At the PBE+U level, Sr<sub>4</sub>Cr<sub>6</sub>TeO<sub>16</sub> (C2, no. 5) shows a length of lattice vector a of 13.97 Å, a lattice parameter b of 9.631 Å, a c of 9.920 Å and an angle between the a and c axes of the conventional cell of 134.4 degrees.
At the DFT-PBEsol level, Pb4C3Ge (P-4m2) (+1.5% biaxial strain in the (001) plane) shows a length of lattice vector a of 3.897 Å, a c of 11.45 Å, a mass density of 8.950 g/cc, a mean NN distance of 2.375 Å, a smallest first-neighbour distance of germanium of 2.712 Å and a d<sub>max</sub> from Ge to its first coordination shell of 2.712 Å.
Measurements on unstrained MoP (hP2, P-6m2) find a = 3.23 Å. Measurements on unstrained MoP (hexagonal, P-6m2) find a density of 7.34 g/cm³ (298 K). At the DFT-PBEsol level, hexagonal MoP ((0001) in-plane biaxial strain of -1.2%) shows a length of lattice vector a of 3.169 Å, a c of 3.199 Å, a mass density of 7.573 g/cc, a mean NN distance of 2.430 Å, a smallest first-neighbour distance of molybdenum of 2.430 Å and a d<sub>max</sub> from Mo to its first coordination shell of 2.430 Å.
According to DFT-PBEsol, In2AsSb (R3m) (-1% uniaxial strain along [1-100]) has a length of lattice vector a of 4.435 Å, a c of 43.78 Å, a mass density of 5.655 g/cc, a mean NN distance of 2.696 Å, a smallest first-neighbour distance of indium of 2.632 Å and a d<sub>max</sub> from In to its first coordination shell of 2.828 Å.
At the PBE+D3(BJ) level, WMoS2Se2 (P3m1) (-3.6% biaxial strain in the (0001) plane) shows a length of lattice vector a of 3.099 Å, a c of 25.17 Å, a mass density of 7.962 g/cc, a mean NN distance of 2.438 Å, a smallest first-neighbour distance of molybdenum of 2.381 Å and a d<sub>max</sub> from Mo to its first coordination shell of 2.506 Å.
According to r²SCAN+rVV10, WMo<sub>3</sub>Se<sub>2</sub>Te<sub>6</sub> (P3m1, no. 156) has a length of lattice vector a of 3.481 Å, a c of 27.84 Å, a mass density of 7.933 g/cc, a mean NN distance of 2.662 Å, a smallest first-neighbour distance of tellurium of 2.709 Å and a d<sub>max</sub> from Te to its first coordination shell of 2.717 Å.
At the rev-vdW-DF2 level, CdSnS<sub>2</sub> (P-6m2, no. 187) shows a length of lattice vector a of 4.130 Å, a c of 16.50 Å, a mass density of 4.025 g/cc and a mean NN distance of 2.559 Å.
At the DFT-PBE level, Ag<sub>2</sub>Cu<sub>3</sub>NiSn<sub>2</sub> (Pm, no. 6) shows a length of lattice vector a of 5.675 Å, a lattice parameter b of 4.441 Å, a c of 5.784 Å, a mass density of 9.098 g/cc, a mean NN distance of 2.701 Å and an angle between the a and c axes of the conventional cell of 118.4 degrees.
According to DFT-PBE, Ba<sub>2</sub>SrTi<sub>3</sub>O<sub>9</sub> (P3m1, no. 156) has a length of lattice vector a of 5.693 Å, a c of 7.013 Å, a mass density of 5.483 g/cc and a mean NN distance of 2.056 Å.
According to DFT-PBE, GeBiGaSe<sub>4</sub> (I-4m2, no. 119) has a length of lattice vector a of 5.719 Å, a c of 10.89 Å, a mass density of 6.220 g/cc, a mean NN distance of 2.740 Å, a smallest first-neighbour distance of gallium of 2.575 Å and a d<sub>max</sub> from Ga to its first coordination shell of 2.863 Å.
According to DFT-PBEsol, CsPbBr<sub>2</sub>I (P4/mmm, no. 123) (-1.6% [110] uniaxial strain) has a length of lattice vector a of 5.867 Å, a c of 6.286 Å, a mass density of 4.812 g/cc, a mean NN distance of 3.207 Å, a smallest first-neighbour distance of iodine of 3.143 Å and a d<sub>max</sub> from I to its first coordination shell of 3.143 Å.
At the DFT-PBEsol level, BaSrZr2O6 (P4/mmm) shows a length of lattice vector a of 4.158 Å, a c of 8.314 Å, a mass density of 5.817 g/cc, a mean NN distance of 2.242 Å, a smallest first-neighbour distance of oxygen of 2.052 Å and a d<sub>max</sub> from O to its first coordination shell of 2.105 Å.
At the PBE+D3(BJ) level, HfPtTe<sub>4</sub> (P2/m, no. 10) shows a length of lattice vector a of 6.085 Å, a lattice parameter b of 3.996 Å, a c of 6.678 Å, a mass density of 9.042 g/cc, a mean NN distance of 2.771 Å and an angle between the a and c axes of the conventional cell of 91.15 degrees.
When unstrained TiS (P63/mmc) is measured, a = 3.299, c = 6.38 Å (diffraction) and the density is 4.46 g/cm³. According to DFT (LDA), NiAs-type TiS ((0001) in-plane biaxial strain of +1.5%) has a length of lattice vector a of 3.231 Å, a c of 6.282 Å, a mass density of 4.674 g/cc, a mean NN distance of 2.438 Å, a smallest first-neighbour distance of titanium of 2.438 Å and a d<sub>max</sub> from Ti to its first coordination shell of 2.438 Å.
At the DFT-PBEsol level, GaAlAsSb (R3m, no. 160) ((0001) in-plane biaxial strain of +3%) shows a length of lattice vector a of 4.296 Å, a c of 20.19 Å, a mass density of 4.529 g/cc, a mean NN distance of 2.537 Å, a smallest first-neighbour distance of aluminum of 2.575 Å and a d<sub>max</sub> from Al to its first coordination shell of 2.671 Å.
According to PBE+D3(BJ), ZnSn<sub>3</sub>O<sub>4</sub> (P4mm, no. 99) has a length of lattice vector a of 5.409 Å, a c of 4.658 Å, a mass density of 5.917 g/cc, a mean NN distance of 2.096 Å, a smallest first-neighbour distance of zinc of 2.017 Å and a d<sub>max</sub> from Zn to its first coordination shell of 2.017 Å.
According to DFT-PBE, ZrMoO<sub>5</sub> (Pm, no. 6) ((010) in-plane biaxial strain of -1%) has a length of lattice vector a of 3.935 Å, a lattice parameter b of 3.802 Å, a c of 6.526 Å, a mass density of 4.594 g/cc, a mean NN distance of 1.889 Å and a smallest first-neighbour distance of molybdenum of 1.768 Å.
According to DFT-PBE, KOs<sub>2</sub>S<sub>6</sub> (Fd-3m, no. 227) has a length of lattice vector a of 12.01 Å, a mass density of 4.693 g/cc and a mean NN distance of 2.469 Å.
At the PBE+U level, Cs<sub>4</sub>Rb<sub>2</sub>Co<sub>2</sub>O<sub>5</sub> (C2/m, no. 12) shows a length of lattice vector a of 7.304 Å, a lattice parameter b of 12.38 Å, a c of 7.230 Å and an angle between the a and c axes of the conventional cell of 94.80 degrees.
In the lab, unstrained MgSiO3 (enstatite, Pbca) shows a density of 3190 kg/m³. According to DFT-PBEsol, MgSiO<sub>3</sub> (Cm, no. 8) ((100) in-plane biaxial strain of +0.75%) has a length of lattice vector a of 12.01 Å, a lattice parameter b of 2.834 Å, a c of 6.032 Å, a mass density of 3.372 g/cc, a mean NN distance of 1.747 Å and a smallest first-neighbour distance of magnesium of 1.825 Å.
At the DFT-r2SCAN level, MgScGaO<sub>4</sub> (R3m, no. 160) shows a length of lattice vector a of 3.305 Å, a c of 25.05 Å, a mass density of 4.268 g/cc, a mean NN distance of 1.972 Å, a smallest first-neighbour distance of gallium of 1.909 Å and a d<sub>max</sub> from Ga to its first coordination shell of 1.967 Å.
At the DFT-PBE level, BiSbO<sub>4</sub> (I4<sub>1</sub>/a, no. 88) (pressurized to 7.5 GPa) shows a length of lattice vector a of 5.315 Å, a c of 11.27 Å, a mass density of 8.238 g/cc, a mean NN distance of 1.999 Å, a smallest first-neighbour distance of bismuth of 2.392 Å and a d<sub>max</sub> from Bi to its first coordination shell of 2.457 Å.
When unstrained Lu2O3 (Ia-3) is measured, the density is 9.4 g/cm³ (powder). According to DFT-PBE, hexagonal Lu<sub>2</sub>O<sub>3</sub> (+0.8% [0001] uniaxial strain) has a length of lattice vector a of 3.558 Å, a c of 5.809 Å, a mass density of 10.38 g/cc, a mean NN distance of 2.216 Å, a smallest first-neighbour distance of lutetium of 2.141 Å and a d<sub>max</sub> from Lu to its first coordination shell of 2.518 Å.
At the DFT-r2SCAN level, ordered Sn<sub>0.5</sub>Ge<sub>0.5</sub> (Pmma, no. 51) shows a length of lattice vector a of 4.312 Å, a lattice parameter b of 4.337 Å, a c of 6.171 Å, a mass density of 5.507 g/cc and a mean NN distance of 2.599 Å.